Calculated properties

Compound; Space group; System; Theory; Result; experimental value
BaPd2Al2; I4/mmm; -; r2SCAN; "solar-weighted absorptance of a planar surface 31 %; −ε_1/ε_2 at 633 nm 1.26; reflectance at 633 nm 73 %; light transmittance τ_v of a layer of thickness 10 nm under daylight illumination 51 %; polarised reflectance contrast ΔR at 633 nm 8 points; middle principal plasma frequency normalised by the highest 1"; -
Pt6EuNaB2; P6/mmm, no. 191; -; r2SCAN; volume 15.4 Å³ per atom; -
Hg3AuCaCs; P3m1, no. 156; -; r2SCAN; ΔH_f -0.45 eV/atom; -
Zn2Au5MgPr2; R-3m, no. 166; -; a learned potential, Reuss's bound at 300 K, on a structure that the potential relaxed and DFT didn't; Reuss-averaged bulk modulus B_R at 300 K (ML potential) 92.1 GPa; -
Na2PbMgO4; P2/m; -; PBEsol; "Fröhlich electron–LO-phonon coupling constant α for the conduction band 1.32; electron Fröhlich polaron binding energy E_pol 80.1 meV; optical dielectric constant entering the Fröhlich polaron model 4.08; static relative permittivity ε_s entering the polaron model 11.5; average LO phonon energy 60 meV"; -
Cu3SrTe3; R3m, no. 160; element: Cu; r2SCAN, with a core hole; "average Cu 2p3/2 binding energy (core-hole method) 932.26 eV; range of Cu 2p3/2 core-level binding energies across sites 0.30 eV"; -
PtTl2SiSe4; I4/mcm, no. 140; -; r2SCAN+rVV10; "density 7.66 g/cm^3; ΔE vs. competing phases 38 meV per atom; cohesive energy E_c 3.81 eV/atom"; -
InTe; P6_3/mmc, no. 194; -; HSE06; volume 38.6 Å³ per atom; InTe (Fm-3m): volume 29.22 Å³/atom (diffraction)
CdI2-type PdTe2; -; -; vdW-DF-cx; ΔH_f -0.34 eV/atom; formation enthalpy -75.75 kJ/mol (298.15 K, solution calorimetry)
NbInPb2O6; Cm, no. 8; -; r2SCAN; CBM effective mass 0.50 m_0; -
AgBaHTe; P3m1, no. 156; -; HSE06; ΔH_f -0.92 eV/atom; -
PtCaAs; P6_3/mmc, no. 194; -; PBEsol, fully quasi-harmonic; fully quasi-harmonic average linear thermal expansivity at 300 K using the PBEsol functional 12.5 ppm/K; -
Be2Li2Se3; R-3m, no. 166; -; HSE06+D3; "calculated minimum direct energy gap 4.20 eV; density 3.81 g/cm^3; ΔE vs. competing phases 201 meV per atom"; -
TcW5Ti2; P4/mmm, no. 123; -; r2SCAN; "density 14.80 g/cm^3; ΔE vs. competing phases 39 meV per atom; cohesive energy E_c 7.10 eV/atom; electronic density of states at the Fermi level N(E_F) 0.52 per eV per atom"; -
KSb(BF4)F3; R3m; -; r2SCAN+rVV10; calculated energy gap 5.88 eV; -
Y2NS; R-3m, no. 166; -; r2SCAN; ΔH_f -2.10 eV/atom; -